Computed values

Within DFT (PBEsol), NbZrC (P3m1, #156) (remark: without LO-TO splitting) is found to have a highest optical phonon frequency at Γ of 594 cm-1.

Within PET-OMat-S (machine-learned potential), V4PdZn (P4/mmm) (remark: without LO-TO splitting) is found to have a highest optical phonon frequency at Γ of 289 cm-1.

ZnIn₆SiN₈ (P4̄2m, #111) was studied in DFT (r2SCAN) (remark: without LO-TO splitting), where its highest optical phonon frequency at Γ equals 748 cm-1.

Au2GeSSe2 (Cmc21) was studied in DFT (PBEsol) (remark: without LO-TO splitting), where its highest optical phonon frequency at Γ equals 375 cm-1.

InAl₃Sb₄ (Amm2, #38) was studied in DFT (r2SCAN) (remark: without LO-TO splitting), where its highest optical phonon frequency at Γ equals 326 cm-1.

Within PET-MAD-S 1.6 (machine-learned potential), Mg₃ZnS₃Te (R3m, #160) (keeping the Cd₃ZnS₃Te lattice) (remark: without LO-TO splitting) is found to have a highest optical phonon frequency at Γ of 312 cm-1.

CaYCu₄ (F4̄3m, #216) was studied in hybrid DFT (HSE06) (remark: without LO-TO splitting), where its highest optical phonon frequency at Γ equals 209 cm-1.

La₂PdSi₃ (Pmm2, #25) was studied in DFT (PBEsol) (remark: without LO-TO splitting), where its highest optical phonon frequency at Γ equals 406 cm-1.

Within SOGGA11, VGe₂ (I4/mmm, #139) (remark: without LO-TO splitting) is found to have a highest optical phonon frequency at Γ of 217 cm-1.

YInCu (I4mm, #107) was studied in hybrid DFT (HSE06) (remark: without LO-TO splitting), where its highest optical phonon frequency at Γ equals 147 cm-1.

Within DFT (PBEsol), InGa₂AsSb₂ (Cm, #8) (remark: without LO-TO splitting) is found to have a highest optical phonon frequency at Γ of 244 cm-1.

Within DFT (PBEsol), ScRhCuMg (F4̄3m, #216) (remark: without LO-TO splitting) is found to have a highest optical phonon frequency at Γ of 292 cm-1.

Within HSE06+D3(BJ), HfSn₂S₆ (R3̄, #148) (external pressure of 0.5 GPa) (remark: without LO-TO splitting) is found to have a highest optical phonon frequency at Γ of 345 cm-1.

Within DFT (PBEsol), Ti₂Sn (P6₃/mmc, #194) (remark: without LO-TO splitting) is found to have a highest optical phonon frequency at Γ of 287 cm-1.

Within SevenNet-l3i5 (machine-learned potential), InAuCu₂Sn₈ (I4/mmm, #139) (remark: without LO-TO splitting) is found to have a highest optical phonon frequency at Γ of 129 cm-1.

Within CHGNet 0.3.0 (machine-learned potential), LaNi₂Si₂ (I4/mmm, #139) (remark: without LO-TO splitting) is found to have a highest optical phonon frequency at Γ of 282 cm-1.

In₆P₅Sb (P3m1, #156) was studied in DFT (PBEsol) (remark: without LO-TO splitting), where its highest optical phonon frequency at Γ equals 323 cm-1.

MgSnO₃ (C2/m, #12) was studied in DFT (r2SCAN) (remark: without LO-TO splitting), where its highest optical phonon frequency at Γ equals 703 cm-1.

CsCl-type AuMg was studied in DFT (PBEsol) (remark: without LO-TO splitting), where its highest optical phonon frequency at Γ equals 206 cm-1.

In the lab, unstrained SnS2 (P-3m1) shows a highest zone-centre phonon of 339 cm⁻¹ (single crystal, room-temperature far-infrared reflectivity). Within rVV10, SnS₂ (R3̄m, #166) (under uniaxial strain of +4.5% in the [11̄00] direction) (remark: without LO-TO splitting) is found to have a highest optical phonon frequency at Γ of 318 cm-1.

NbVRu2 (P4/mmm) was studied in MACE-MPA-0 (machine-learned potential) (remark: without LO-TO splitting), where its highest optical phonon frequency at Γ equals 238 cm-1.

Al3BN2P2 (P-4m2) (+2.4% biaxial strain in the (001) plane, other dimensions held) was studied in PET-OMat-S+D3(BJ) (machine-learned potential) (remark: without LO-TO splitting), where its highest optical phonon frequency at Γ equals 682 cm-1.

ScIr3C (Pm-3m) was studied in DFT (PBEsol) (remark: without LO-TO splitting), where its highest optical phonon frequency at Γ equals 489 cm-1.

Within DFT (r2SCAN), CsCl-type IrAl (remark: without LO-TO splitting) is found to have a highest optical phonon frequency at Γ of 294 cm-1.

Sc₃TaN₄ (Cmmm, #65) was studied in PET-OMAD-S (machine-learned potential) (remark: without LO-TO splitting), where its highest optical phonon frequency at Γ equals 621 cm-1.

Within DFT (PBEsol), YZrCu₂Ge₂ (P6̄m2, #187) (remark: without LO-TO splitting) is found to have a highest optical phonon frequency at Γ of 257 cm-1.

TiWAl (P6₃/mmc, #194) was studied in PET-MAD-S 1.6 (machine-learned potential) (remark: without LO-TO splitting), where its highest optical phonon frequency at Γ equals 403 cm-1.

Within DFT (PBEsol), TiSnO₄ (I4̄m2, #119) (under biaxial strain of +4.5% in the (001) plane) (remark: without LO-TO splitting) is found to have a highest optical phonon frequency at Γ of 650 cm-1.

Within DFT (PBEsol), YZnSbO (R3̄m, #166) (remark: without LO-TO splitting) is found to have a highest optical phonon frequency at Γ of 456 cm-1.

Sr₂Ru₄Si₂AsP (Amm2, #38) (under uniaxial strain of -3% in the [010] direction) was studied in hybrid DFT (HSE06) (remark: without LO-TO splitting), where its highest optical phonon frequency at Γ equals 420 cm-1.

Within hybrid DFT (HSE06), TaPt₂Cu (Pmmm, #47) (remark: without LO-TO splitting) is found to have a highest optical phonon frequency at Γ of 194 cm-1.

Within DFT (PBEsol), CdSn₄Te₅ (I4, #79) (remark: without LO-TO splitting) is found to have a highest optical phonon frequency at Γ of 111 cm-1.